{"compound": "BaCa2P2", "space_group": "P-3m1", "method": "r2SCAN", "lowest zone-centre optic mode frequency (negative when imaginary) [cm^-1]": 84.05, "average high-frequency dielectric constant": 6.079, "direction-averaged n(0)": 2.466}
{"compound": "NbPtSi", "space_group": "P4/nmm", "method": "MACE-MPA-0 (machine-learned potential)", "remark": "without LO-TO splitting", "maximum zone-center phonon frequency (no LO-TO splitting) [cm^-1]": 373}
{"compound": "Y2ScPt6Pd3", "space_group": "C2/m", "system": "+0.75% biaxial strain in the (010) plane", "method": "SOGGA11", "volume [A^3/atom]": 17.0}
{"compound": "Ga5PAs2Sb2", "space_group": "Imm2", "system": "same cell size and shape as In5PAs2Sb2", "method": "r2SCAN+D4", "theoretical VBM–CBM gap [eV]": 0.00}
{"compound": "Zn2Ni3As", "space_group": "R-3m", "method": "optB88-vdW", "volume [A^3/atom]": 13.1}
{"compound": "KSrCO3F", "space_group": "P-6m2", "system": "(0001) plane strained biaxially by -2%", "method": "r2SCAN", "volume [A^3/atom]": 15.6, "experiment": "unstrained KSrCO3F (P-6m2): volume = 16.07 Å³/atom (293 K, diffraction)"}
{"compound": "MgSc3FeCo", "space_group": "I4/mmm", "method": "PBEsol", "volume [A^3/atom]": 17.3}
{"compound": "TaVIr2O8", "space_group": "Immm", "system": "(001) plane strained biaxially by +0.5%", "method": "HISS", "net spin moment [μ_B/atom]": 0.00}